PbSO [P2_12_12] was studied in HSE06, where its calculated band gap equals 0.0 eV.

TiTa4Mo intermetallic [C2/m] (+0.75% axial strain in the [100] direction) was studied in AM05, where its calculated band gap equals 0.0 eV.

Within HSE06, Rb2Na2SeTe [P4mm] (cell parameters taken from Cs2Na2SeTe) is found to have a calculated band gap of 2.5 eV.

Within r2SCAN, SnSiGe2 [C2/m] is found to have a calculated band gap of 0.3 eV.

Within OFR2, hexagonal Sb2Te [P-3m1] is found to have a calculated band gap of 0.0 eV.

InGa4BAs6 [P3m1] was studied in HSE06, where its calculated band gap equals 0.2 eV.

V6C3N [R3] was studied in HSE06, where its calculated band gap equals 0.0 eV.

MgPb3SnSe5 [R3m] (on the lattice of MgPb3SnS5) was studied in r2SCAN, where its calculated band gap equals 0.0 eV.

2H-MoTe2 [P6_3/mmc] (+1.5% axial strain in the [1-100] direction) was studied in HSE06, where its calculated band gap equals 1.1 eV. Experimentally, unstrained MoTe2 (2H, P63/mmc) has a band gap of 1.0 eV.

Within r2SCAN, Mg2NiAg [Fm-3m] is found to have a calculated band gap of 0.0 eV.

Cd3MgS2Se2 [R3m] was studied in HSE06, where its calculated band gap equals 1.9 eV.

Within DD-r2SCANH, InGaAl2P2Sb2 [P2] is found to have a calculated band gap of 1.1 eV.

Within HISS, Hg2Cd2SeTe3 [Fmm2] is found to have a calculated band gap of 0.9 eV.

TiTaNi2Al4 [Pmm2] (-2% uniaxial strain along [001]) was studied in HSE03+SOC, where its calculated band gap equals 0.0 eV.

Within HSE06, Cu3AsS4 [I-42m] (+1% axial strain in the [100] direction) (remark: doubtful) is found to have a calculated band gap of 1.2 eV. Experiment gives unstrained Cu3AsS4 (I-42m) a band gap of 1.2 eV.

Si2CN4 [Aea2] (+1% (001) biaxial strain) was studied in HSE06, where its calculated band gap equals 5.8 eV.